DFT results

PET-OMAD-S (machine-learned potential) predicts that SrPdSi3 in I4mm (remark: without LO-TO splitting) has a highest-frequency Γ mode without LO–TO splitting of 363 1/cm.
LDA predicts that TlKS₃ in Cmc2₁ (+3.38% shear, axes [001] and [010]) has a total energy per atom referenced to zero strain of 1.027 meV atom⁻¹ and a tangential stress of 0.405 GPa.
HSE gives TaRhCu2 in I4/mmm a calculated electronic band gap of 0.0 eV.
GGA-PBEsol predicts that W4Si3Ge5 in Imm2 has an average DOS within approximately ±0.4 eV of the Fermi level of 0.217 states/eV per atom.
r²SCAN gives Hf3MoN4 in Pmm2 a ΔH_f of -1.5 eV per atom.
GGA-PBEsol predicts that Y3ScGe4 in Cm has an average volume per atom of 21 Å³ per atom.
GGA-PBEsol gives Ag₂B₂SSe₃ in C2 (remark: doubtful) a hole effective mass m_h* harmonically averaged over directions of 0.319 m_e.
HSE gives PdSr₃Ba₂ in C2/m a calculated electronic band gap of 0.0 eV.
rSCAN gives PtPd₃Sr₄As₄ in C2 (remark: doubtful: it includes the strain energy of another functional's geometry) a ΔH_f of -1.1 eV per atom.
r²SCAN predicts that ilmenite-type SnZnO₃ in R3̄ (+1.5% biaxial strain parallel to (0001)) has a cell parameter a of 5.379 Å, a length of lattice vector c of 13.88 Å, a mass density of 6.649 g/cc, a nearest-neighbor distance averaged over all atoms of 2.043 Å, a minimum distance from Sn to its nearest neighbors of 2.054 Å and a distance from tin to the furthest atom in its first coordination sphere of 2.125 Å. In the lab, unstrained SnZnO3 (R-3) shows a = 5.284, c = 14.091 Å (powder, X-ray diffraction).
LDA gives CdGa2S4 in P-42m a ΔH_f of -0.8 eV per atom.
r²SCAN gives Al₂ScSi₂ in P3̄m1 a resistivity ρ at 300 K of 16 μΩ cm.